Ba2ZnMoO6 in Fm-3m, #225 by r2SCAN+U => net magnetic moment μ 0.00 Bohr magnetons per atom
Li5Mn6N6 in C2/m, #12 by r²SCAN => net magnetic moment μ 0.00 Bohr magnetons per atom
Rb3Mg4Sb5O18 in P321, #150 by r2SCAN+rVV10 => net magnetic moment μ 0.00 Bohr magnetons per atom
Mn2I3Br in P3m1, #156 by r2SCAN+rVV10 (remark: the magnetic order is undecided) => net magnetic moment μ 0.00 Bohr magnetons per atom
CdMnCrO4 in P4122, #91 by r2SCAN+U => net magnetic moment μ 0.00 Bohr magnetons per atom
HfV2Sn in Fm-3m, #225 by r²SCAN => net magnetic moment μ 0.00 Bohr magnetons per atom
Rb2AuRhBr6 in Fm-3m, #225 by r2SCAN+rVV10 => net magnetic moment μ 0.00 Bohr magnetons per atom
BC in P63mc by GGA-PBE => net magnetic moment μ 0.00 Bohr magnetons per atom
K3Cu8S6 in C2/m, #12 by r²SCAN => net magnetic moment μ 0.00 Bohr magnetons per atom
Fe3CrO6 in Cm, #8 by r²SCAN => net magnetic moment μ 0.20 Bohr magnetons per atom
NaCrTe2 in P-3m1 by r2SCAN+rVV10 (remark: the magnetic order is undecided) => net magnetic moment μ 0.00 Bohr magnetons per atom [lab value: saturation moment per atom 0.65 μB (single crystal, in a saturating field, 2 K, SQUID magnetometry)]
CsBi2CuSe4 in Cmc21 by GGA-PBE => net magnetic moment μ 0.00 Bohr magnetons per atom
K3Ag2Te2Cl in R-3m, #166 by r2SCAN+rVV10 => net magnetic moment μ 0.00 Bohr magnetons per atom
KBeSb in P63/mmc by r2SCAN+rVV10 => net magnetic moment μ 0.00 Bohr magnetons per atom
trizirconium tetranitride in R-3, #148 by GGA-PBE => net magnetic moment μ 0.00 Bohr magnetons per atom
K2AsBr5 in I4mm by HSEsol => net magnetic moment μ 0.00 Bohr magnetons per atom
Hf2BSe in P63/mmc by r²SCAN => net magnetic moment μ 0.00 Bohr magnetons per atom
BaSrNi2O4 in C2/m, #12 by r²SCAN => net magnetic moment μ 0.00 Bohr magnetons per atom
CsTiF4 in Pmna, #53 by r2SCAN+U => net magnetic moment μ 0.00 Bohr magnetons per atom
BaLa2PtO5 in P4/mbm by r²SCAN => net magnetic moment μ 0.00 Bohr magnetons per atom
Co2AsO6 in Pnn2, #34 by r2SCAN+U => net magnetic moment μ 0.11 Bohr magnetons per atom
LiAuF2 in R-3m, #166 by r²SCAN => net magnetic moment μ 0.00 Bohr magnetons per atom
Ac2BiAs in R-3m, #166 by r2SCAN+rVV10 => net magnetic moment μ 0.00 Bohr magnetons per atom
Cs5CuSe3 in I4/mcm by GGA-PBE => net magnetic moment μ 0.00 Bohr magnetons per atom